Simulation summary

K3Rb3H4F2 (C2)
functional: HSE12s
electron effective mass: 0.63 m_e

InGa3BSb5 (R3m, No. 160)
functional: PET-MAD-S 1.6 (machine-learned potential)
lowest optical phonon at the zone centre (negative if imaginary): 30.50 cm⁻¹

Nb-W-Ru-Co compound NbWRuCo5 (Pmm2, No. 25)
functional: r2SCAN
formation energy: 0.04 eV/atom

zirconium titanium silicide ZrTiSi (P4/nmm, No. 129)
functional: HSE06
calculated band gap: 0.00 eV

vanadium manganese antimonide V3Mn3Sb2 (R32, No. 155)
functional: SevenNet-l3i5 (machine-learned potential)
volume: 14.5 Å³/atom

tantalum cobalt telluride TaCoTe5 (Cmcm, No. 63)
functional: r2SCAN+rVV10
lattice constant a: 3.636 Å
lattice constant b: 13.13 Å
lattice constant c: 15.27 Å
density: 7.997 g/cm³
mean distance to the nearest neighbour: 2.600 Å

H8NC3Cl (P21/c), -1.2% uniaxial strain along [010]
functional: PBEsol
volume: 9.3 Å³/atom
measured: unstrained H8NC3Cl (P21/c): volume 9.43 Å³/atom (293 K, diffraction)

molybdenum phosphide MoP (P63/mmc, No. 194)
functional: LDA
lowest optical phonon at the zone centre (negative if imaginary): 180.7 cm⁻¹

Ca-Ga-Pb compound CaGaPb (P63/mmc, No. 194)
functional: LDA
density of states within about 0.4 eV of the Fermi level: 0.174 states/eV per atom

NbPt3S4Se4 (P-6m2, No. 187)
functional: v2-sregTM
density of states within about 0.4 eV of the Fermi level: 0.599 states/eV per atom

SnF4 (I-43m)
functional: MGGAC
calculated smallest direct gap: 4.057 eV

Ba-Ag-Au-In compound Ba2AgAuIn (Imm2, No. 44), uniaxial strain ε = +2.4% along [010]
functional: PBEsol
density of states within about 0.2 eV of the Fermi level: 0.674 states/eV per atom
energy relative to the unstrained cell: 1.881 meV/atom
uniaxial stress, positive in tension: 0.866 GPa

ordered Mg0.25Zn0.75Pt (I4/mmm, No. 139), (100) biaxial strain, ε = +1.2%
functional: r2SCAN
density of states within about 0.2 eV of the Fermi level: 0.222 states/eV per atom
energy relative to the unstrained cell: 2.659 meV/atom
mean in-plane stress, positive in tension: 2.405 GPa

KSbF6 (R-3), on the lattice of KUF6
functional: SevenNet-l3i5 (machine-learned potential)
elastic constant C11: 12.77 GPa
elastic constant C12: 11.80 GPa
elastic constant C13: 5.99 GPa
elastic constant C33: 10.17 GPa
elastic constant C44: 4.45 GPa

KCN (R3m)
functional: BEEF-vdW
volume: 21.1 Å³/atom

Y3AgPd2Si2Ge (Amm2, No. 38), uniaxial strain ε = +3% along [100]
functional: PBEsol
calculated band gap: 0.00 eV